DFT results

compound	symmetry	case	functional	remark	result	experiment
rhombohedral Pb₂ZrTiO₆	R3m, #160	-	r2SCAN	-	effective mass of electrons 1.44 m₀	-
B1 InN	-	-	optB88-vdW	without LO-TO splitting	highest optical phonon frequency at Γ 236 1/cm	InN (F-43m): highest zone-centre phonon 457 cm⁻¹ (film, Raman scattering)
rhombohedral Bi₂Sb₂Se₃Te₃	R3m, #160	+2% isotropic strain within the (0001) plane	MACE-MPA-0+D3(BJ) (machine-learned potential)	-	average volume per atom 30.5 Å3/atom	-
monoclinic Mg₃Zn₅S₈	Pm, #6	-2% isotropic strain within the (100) plane	PET-OMAD-S (machine-learned potential)	-	strain energy E_s 5.579 meV per atom; direction-averaged in-plane stress σ_ip (positive for tension) -2.196 GPa	-
monoclinic Te	C2/m, #12	-	PBE	doubtful: the k-mesh, or the interpolation on it, may be too coarse	density of states N(E) averaged over approximately E_F ± 0.2 eV 0.295 states/eV per atom; average band velocity magnitude at E_F 6.325 10⁵ m/s	-
Li2TaNbO6	C2	+2% biaxial strain in the (100) plane, other dimensions held	PBEsol	-	hole conductivity effective mass (directional harmonic mean) 1.579 m₀; strain energy E_s 4.263 meV per atom; direction-averaged in-plane stress σ_ip (positive for tension) 3.214 GPa	-
trigonal Ga₃AlAs₄	P3m1, #156	at 1 GPa	LDA	-	average volume per atom 21.9 Å3/atom	-
rhombohedral Mg₂LaNi₉	R-3m, #166	+0.5% isotropic strain within the (0001) plane	PET-OMat-S (machine-learned potential)	-	strain energy E_s 0.490 meV per atom; direction-averaged in-plane stress σ_ip (positive for tension) 1.141 GPa	-
Re₃S₅Se	-	nanosheet	PBE	doubtful: it includes the strain energy of another functional's geometry	formation energy per atom -0.33 eV atom⁻¹	-
orthorhombic Sr₂PdO₃	Immm, #71	uniaxial [001] strain of -1%	r2SCAN	-	longest O–neighbour distance in the first coordination sphere 2.041 Å; mean transverse normal strain 0.247 %	-
ZrSe₂	-	nanosheet	PBEsol	-	ionization energy 5.53 eV	-
titanite-type MnSi₂O₅	-	AFM, alternating (001) planes	PBEsol+U	doubtful: it includes the strain energy of another functional's geometry	ΔE vs. FM start -4.51 meV per Mn atom	-
tetragonal Ga₄Sn₃Si	I-42m, #121	-	PET-OMAD-S (machine-learned potential)	-	minimum optical phonon frequency ω_min at the Γ point (imaginary modes negative) 24.70 1/cm	-
rhombohedral Li₃BiTe₃	R3c, #161	-	LDA	-	calculated band gap E_g 1.37 eV	-
orthorhombic CoNi₃Si₈	Cmmm, #65	-	r2SCAN	-	density of states N(E) averaged over approximately E_F ± 0.4 eV 0.186 states/eV per atom	-
TaO2H	P4/mmm	on the lattice of TaO2F	PBE	doubtful	effective mass of electrons 0.54 m₀	-
Pb3ZrHf2O9	P4/mmm	-	r2SCAN	doubtful	effective mass of electrons 0.29 m₀	-
trigonal MgZn₃O₄	P3m1, #156	+2.4% isotropic strain within the (0001) plane	PBE	-	strain energy E_s 8.554 meV per atom; direction-averaged in-plane stress σ_ip (positive for tension) 4.550 GPa	-
trigonal YAlN₂	P3m1, #156	-0.8% isotropic strain within the (0001) plane	PBEsol	-	average volume per atom 13.9 Å3/atom	-
SbGaN2	P3m1	-	GW (G0W0 from PBEsol)	-	calculated band gap E_g 0.55 eV	-
rhombohedral NaFeO₂	R-3m, #166	AFM, alternating (11-20) planes	HSE06	-	largest on-site spin moment 0.913 Bohr magnetons	NaFeO2 (β, Pna21): ordered moment 4.2 μB (for Fe, 290 K)
TaAs	I41md	+0.5% biaxial strain in the (001) plane	PBE	-	minimum optical phonon frequency ω_min at the Γ point (imaginary modes negative) 115.8 1/cm	-
orthorhombic Mg₅Zn₂S₇	Immm, #71	-	SevenNet-l3i5 (machine-learned potential)	without LO-TO splitting	highest optical phonon frequency at Γ 316 1/cm	-
rhombohedral Sc₂GaAlO₆	R3, #146	-	r²SCAN+rVV10	doubtful	hole conductivity effective mass (directional harmonic mean) 1.103 m₀	-